First-principles data

crystal & space group & system & observed & functional & remark & result \\
\hline
YRh & P6_3/mmc & - & YRh (Pm-3m): volume 19.77 Å³/atom (diffraction) & HSE03 & - & volume per atom 22.0 Å^3/atom \\
WMo2STe3Se2 & Cm & -1.5% biaxial strain in the (001) plane & - & BEEF-vdW & - & calculated Eg 1.08 eV \\
PdGe & P2_13 & at 10 GPa & - & HSE06 & - & calculated Eg 0.00 eV \\
Y2Sc2CAs2 & I4/mmm & on the lattice of Y2Sc2CSb2 & - & r²SCAN & - & N(E) within ~0.2 eV of EF 0.963 states/eV per atom \\
CuNiGe3O8 & Cm & - & - & SOGGA & doubtful: the gap is so narrow that the bands may be inverted & hole effective mass (harmonic mean over directions) 3.761 mₑ \\
NaAg3ZrSe4 & P-43m & -1% biaxial strain in the (111) plane & - & r²SCAN & - & static εr 6.9 \\
RbBaSb & P6_3/mmc & - & - & PBEsol & - & volume per atom 38.7 Å^3/atom \\
Sr2SH2 & P-3m1 & - & - & r²SCAN & - & hole effective mass (harmonic mean over directions) 0.580 mₑ \\
Ta2Sn & I4/mmm & - & - & PET-OMAD-S (machine-learned potential) & - & GH 69.71 GPa; modulus of elasticity (Hill average) 184.4 GPa; C11 229.9 GPa; C12 186.3 GPa; C13 106.7 GPa; C33 299.7 GPa \\
Hf3ScCo2 & Fmm2 & - & - & optB88-vdW & - & N(E) within ~0.4 eV of EF 1.074 states/eV per atom \\
NaGaAs & C2/m & +3.38% shear strain between [001] and [010] & - & M06-SX & - & calculated Eg 0.79 eV \\
Pt2Mo-type MoNi2 & - & -4.5% biaxial strain in the (001) plane & - & HSE06 & without LO-TO splitting & top zone-centre optical mode 301 cm⁻¹ \\
Na2CdSnSe2S2 & C2 & - & - & LDA & - & hole effective mass (harmonic mean over directions) 0.528 mₑ \\
BeCd3Te2Se2 & Cmm2 & - & - & WC & - & conduction-band effective mass 0.09 mₑ \\
Y3Au3Ag3Al2Ga & Imm2 & +2.4% uniaxial strain along [001] & - & PBEsol & - & N(E) within ~0.4 eV of EF 0.375 states/eV per atom; energy relative to the unstrained structure 1.469 meV atom⁻¹; uniaxial tensile stress (negative in compression) 0.948 GPa \\
GaAl2B2As5 & R3m & - & - & r²SCAN & - & mass density 4.496 g/cm^3; ⟨dNN⟩ 2.233 Å; lattice constant a 3.763 Å; c 46.98 Å; Ga-site bond length averaged over the 4 nearest neighbours 2.389 Å \\